Calculated properties

Compound  Space group  System  Theory  Remark  Result  measured
NiAs-type BaO  P63/mmc  -  GGA-PBEsol  -  energy of formation -2.64 eV/atom  BaO (Fm-3m): formation enthalpy = -554 kJ/mol (298 K)
delafossite AgInO2  R-3m  -3% uniaxial strain along [11-20], other dimensions held  DSH  -  computed smallest direct gap 3.342 eV  unstrained AgInO2 (3-layer polytype, R-3m): smallest direct gap = 3.0 eV (powder, diffuse reflectance)
WC-type ZrSe  P-6m2  -  HSE  -  density of states within about 0.2 eV of the Fermi level 0.072 states/eV per atom  -
rhombohedral Al3ScInN5  R3m  uniaxial [0001] strain of -2.4%  HSE  -  computed smallest direct gap 2.938 eV; energy relative to the unstrained cell 7.535 meV/atom; uniaxial stress, positive in tension -8.186 GPa  -
tetragonal Al6Co4NbTa  I4/mmm  (100) biaxial strain, ε_∥ = +1%, ε_⊥ = 0  PET-OMAD-S (machine-learned potential)  -  lowest optical phonon at the zone centre (negative if imaginary) 113.7 cm⁻¹  -
cubic VRbCl6  F-43m  lattice parameters set to KVCl6 values  HSE  -  mean distance to the nearest neighbour 2.403 Å; mean distance from the Rb site to its 12 nearest neighbours 3.502 Å  -
orthorhombic Al4Cu3Ag  Cmmm  -  MACE-MPA-0 (machine-learned potential)  without LO-TO splitting  top optical phonon 279 cm-1  -
rhombohedral Al5In2P3As4  R3m  -  r²SCAN50  -  volume 22.8 Å³/atom  -
hexagonal Ag3Pd2Mg  P6/mmm  -  HSE  -  volume 18.9 Å³/atom  -
RbY2CsS4  P-6m2  -  r²SCAN  -  volume 28.2 Å³/atom  -
Eu2FeH6  Fm-3m  +1% biaxial strain in the (001) plane  r²SCAN  -  lowest optical phonon at the zone centre (negative if imaginary) 102.1 cm⁻¹  -
coloradoite (HgTe)  -  -  SG4  -  volume 34.6 Å³/atom  volume = 33.50 Å³/atom (diffraction)
Cs3RbNa2P2  P3m1  -  HSE  doubtful: it relaxed to a cell whose proportions differ from the given one's by over 8%  computed smallest direct gap 0.782 eV  -
Mg2SiGeAs4  I-4  -  r²SCAN  -  energy of formation -0.40 eV/atom  -
cubic AlYLaMg  F-43m  -  HSE  without LO-TO splitting  top optical phonon 219 cm-1  -
cubic PtMoTi2  Fm-3m  -  TM  -  volume 15.2 Å³/atom  -
NaAlS2  R-3m  -  GGA-PBEsol  -  energy of formation -1.24 eV/atom  -
LiAsCO  Cmcm  -  r²SCAN+D3(BJ)  -  volume 17.7 Å³/atom  -
hexagonal Ag3Ti  P63/mmc  (0001) biaxial strain, ε_∥ = +2%, ε_⊥ = 0  PBEsol+SOC  -  density of states within about 0.2 eV of the Fermi level 1.036 states/eV per atom; largest spin moment on one atom 0.709 μB; largest orbital moment on one atom, in size 0.007 μB  -
tetragonal HgTa5  P4/mmm  -  MACE-MPA-0 (machine-learned potential)  -  energy of formation 0.21 eV/atom  -
inverse Heusler AlFeMn2  F-43m  -  HSE12  doubtful; without LO-TO splitting  top optical phonon 275 cm-1  -
tetragonal NiPt3Mn4  P4/mmm  -  MACE-MPA-0 (machine-learned potential)  -  energy of formation -0.32 eV/atom  -
monoclinic RhIr5Si4  C2/m  +3.6% biaxial strain parallel to (001)  HSE  -  density of states within about 0.2 eV of the Fermi level 0.187 states/eV per atom; energy relative to the unstrained cell 58.19 meV/atom; mean in-plane stress, positive in tension 17.41 GPa  -
MgSc3Cu2  P4/mmm  -  HSE  -  volume 19.5 Å³/atom  -